DFT results

We ran r2SCAN+D4 on HfI₇TaTe in P2, #3 and found that its calculated VBM–CBM gap is 0.2 eV.
We ran r2SCAN meta-GGA on O₆RuSr₃ in P2₁/c, #14 and found that its formation energy per atom is -2.3 eV atom⁻¹.
When AgBe2InTe4 in I-4 is calculated with r2SCAN+rVV10, the V/N is 27 A^3/atom.
When Cs₃FSe in Pm-3m, #221 is calculated with r2SCAN+rVV10, the magnetic moment per atom is 0.0 μB per atom.
We ran r2SCAN+rVV10 on Cl₂Cu in Cc, #9 and found that its V/N is 20 A^3/atom. As measured, Cl2Cu (C2/m) has a volume of 21.92 Å³/atom (diffraction).
When Ca₄N₆Zn in I4/mmm, #139 (nonmagnetic calculation) is calculated with r2SCAN meta-GGA, the formation energy per atom is -0.7 eV atom⁻¹.
We ran r2SCAN meta-GGA on S₄Sc₂Zn in Fd-3m, #227 and found that its ε∞ (r2SCAN) is 6.77.
We ran r2SCAN meta-GGA on GaIr₄Mn₂Zn in P4/mmm, #123 and found that its formation energy per atom is -0.4 eV atom⁻¹.
When AlMnRu in Cmmm, #65 (transition: Curie) is calculated with PBE linear response, Monte Carlo, the TC (linear response) is 414 K.
We ran r2SCAN meta-GGA on LaRuSi₂ in P2₁/m, #11 and found that its V/N is 19 A^3/atom.
When FeF3 in Pm-3m is calculated with r2SCAN+U, the volume increase of the Li-filled structure relative to the unfilled host is -6.6 %, the average open-circuit voltage (OCV) for Li insertion is 3.32 V, the mean binding energy of lithium in the interstices is 3.32 eV atom⁻¹, the energy above the convex hull of competing phases when fully loaded with lithium is 29 meV/atom and the average Li insertion potential is 3.32 V.
We ran GGA-PBE on MoN₃V₂ in P6₃/mmc, #194 and found that its V/N is 9 A^3/atom.
When F₆FeFr in R-3, #148 is calculated with r2SCAN+U, the ρ_calc is 4.67 g/cm3 and the energy above the lowest-energy combination of other phases is -74 meV/atom.
When FeNaO₂ in Pna2₁, #33 is calculated with PBE+U, the V/N is 14 A^3/atom. In the lab, it shows a volume of 13.60 Å³/atom (diffraction).
When C₈Cl₂Co₃Y₅ in P1, #1 is calculated with GGA-PBE, the V/N is 16 A^3/atom.
When Ce2Lu2O7 in P-4m2 is calculated with r2SCAN meta-GGA, the V/N is 14 A^3/atom.
We ran rev-vdW-DF2 on Be₂Pt₃Te₂ in R-3m, #166 and found that its V/N is 17 A^3/atom.
When AsBrHg₃Se₄ in P6₃mc, #186 is calculated with HSEsol, the formation energy per atom is -0.3 eV atom⁻¹.
When Ca₂O₆PtRh in P2₁/c, #14 is calculated with a test of r2SCAN's magnetic order (no splitting calculated), the mean AM spin splitting at the HSE06 level is 0.000 eV.
When AgBa₃GaGeO₈ in Cm, #8 is calculated with r2SCAN+U, the magnetic moment per atom is 0.0 μB per atom.
We ran r2SCAN+rVV10 on Pb₄Pt₃Rb₂ in Fmmm, #69 (nonmagnetic calculation) and found that its V/N is 27 A^3/atom.
We ran r2SCAN+U on La₂NiO₄ in Cmce, #64 and found that its maximum altermagnetic spin splitting is 0.14 eV, its average altermagnetic spin splitting is 0.015 eV and its energy of the lowest non-altermagnetic order relative to the lowest altermagnetic order is -0.2 meV per magnetic atom.
When AsMnTe in P2₁3, #198 is calculated with r2SCAN meta-GGA, the maximum local magnetic moment is 4.01 μ_B, the net magnetization is 0.67 T, the spin polarization ratio at the Fermi energy (absolute value) is 100 % and the min(E_non-FM) − EFM is 62 meV per magnetic atom.
We ran r2SCAN meta-GGA on AsEuNa in P-62m, #189 and found that its magnetic moment per atom is 2.3 μB per atom.
When O3-type CrKO₂ is calculated with r2SCAN meta-GGA, the ρ_calc is 4.28 g/cm3, the energy above the lowest-energy combination of other phases is -52 meV/atom and the cohesion energy is 4.65 eV atom⁻¹.
When Pt2MnAl in Fm-3m is calculated with r2SCAN meta-GGA (remark: the magnetic order is undecided), the magnetic moment per atom is 0.0 μB per atom.
We ran r2SCAN+rVV10 on Cl₃CsCu in P-3, #147 and found that its V/N is 41 A^3/atom. In experiments on Cl3CsCu (P6122), the volume is 26.94 Å³/atom (diffraction).
We ran r2SCANh on MoO₄Y in I4₁/a, #88 and found that its calculated VBM–CBM gap is 1.3 eV.
When BiPd₃ in I4/mmm, #139 is calculated with r2SCAN meta-GGA, the formation energy per atom is -0.2 eV atom⁻¹.
When SbAs7 in P1 is calculated with r2SCAN+rVV10, the calculated VBM–CBM gap is 0.8 eV.
When CaHg₂ in Fd-3m, #227 (nonmagnetic calculation) is calculated with r2SCAN meta-GGA, the ρ_calc is 9.65 g/cm3 and the D(EF) is 0.44 per eV per atom.
When AlCoO₆Pr₂ in C2/m, #12 (nonmagnetic calculation) is calculated with r2SCAN meta-GGA, the ρ_calc is 7.16 g/cm3.